{"compound": "Ba2Sb2As3P", "space_group": "P1", "method": "DFT (PBEsol)", "electronic density of states near the Fermi level (within about 0.4 eV) [states/eV per atom]": 0.178, "enthalpy of mixing ΔH_mix from the C2/m end members BaSbAs2 and BaSbP2 [meV atom⁻¹]": 6.376}
{"compound": "orthorhombic YPt2Ge2", "space_group": "Cmme", "system": "substitutional zinc on the germanium site (4-fold site), 1 in every 12 substituted", "method": "DFT (PBEsol)", "substitution energy [eV]": 0.0}
{"compound": "monoclinic AlB3P3As", "space_group": "Pm", "method": "optB88-vdW", "calculated largest spacing between adjacent energy levels near the Fermi level [eV]": 0.438, "calculated HOMO-LUMO energy gap ΔEHL [eV]": 0.438}
{"compound": "Ga2SSe2", "space_group": "Cm", "system": "(010) surface, 11.3 Å film", "method": "rSCAN", "VBM depth below vacuum [eV]": 6.3}
{"compound": "hexagonal Ca3PdGa3Sn2", "space_group": "P-62m", "method": "SCAN", "calculated band gap Eg [eV]": 0.0}
{"compound": "orthorhombic Co4Ni", "space_group": "Immm", "system": "(010) face, 3.5 Å thin film", "method": "r2SCAN meta-GGA", "electron work function [eV]": 4.5}
{"compound": "monoclinic Ga6N5As", "space_group": "Cm", "system": "neutral nitrogen vacancy (site 3 of 5), 24-site supercell, all Δμ = 0 relative to the elemental phases", "method": "DFT (PBEsol)", "E_f [eV]": 2.8}
{"compound": "trigonal ZrNbCN", "space_group": "P3m1", "system": "substitutional hafnium on the zirconium site (site 3 of 3), 16.7% Hf doping", "method": "r2SCAN meta-GGA", "electronic density of states near the Fermi level (within about 0.4 eV) [states/eV per atom]": 0.259}
{"compound": "orthorhombic Sr3Pd2As3", "space_group": "Cmcm", "method": "DFT (PBEsol)", "remark": "without LO-TO splitting", "maximum zone-center phonon frequency (no LO-TO splitting) [cm-1]": 239}
{"compound": "Cs2TiF6", "space_group": "Fm-3m", "method": "r2SCAN meta-GGA", "volume [Å3/atom]": 20, "experiment": "Cs2TiF6 (P-3m1): volume = 18.59 Å³/atom (295 K, diffraction)"}
{"compound": "tetragonal K2CuO2", "space_group": "I4/mmm", "system": "(100) face, 7.7 Å thin film", "method": "r2SCAN meta-GGA", "remark": "doubtful", "electronic density of states near the Fermi level (within about 0.2 eV) [states/eV per atom]": 0.549}
{"compound": "hexagonal Ti4GaGeN2", "space_group": "P-6m2", "method": "DFT (PBEsol)", "formation energy per atom [eV per atom]": -1.4}
{"compound": "orthorhombic Al2B3As3Sb2", "space_group": "Imm2", "system": "(010) face, 5.6 Å thin film", "method": "HSE06 hybrid DFT", "remark": "doubtful: the cells may differ in a second way, such as a distortion that only some of them made, so their differences needn't come from the stated change", "electronic density of states near the Fermi level (within about 0.2 eV) [states/eV per atom]": 0.253}
{"compound": "cubic Fe4RhPt", "space_group": "F-43m", "method": "r2SCAN+rVV10", "electronic density of states near the Fermi level (within about 0.4 eV) [states/eV per atom]": 0.576, "electron spin polarization in an energy window around EF [%]": -51.53, "largest on-site spin moment [μ_B]": 2.927}
{"compound": "tetragonal ordered Cd0.5Zn0.5O", "space_group": "P-4m2", "system": "substitutional mercury on the zinc site, 1 in every 8 substituted", "method": "r2SCAN meta-GGA", "substitution energy [eV]": 2.9}
{"compound": "tetragonal IrRh8", "space_group": "I4/mmm", "system": "(001) face, 7.6 Å thin film", "method": "DFT (PBEsol)", "surface energy [J/m2]": 3.0}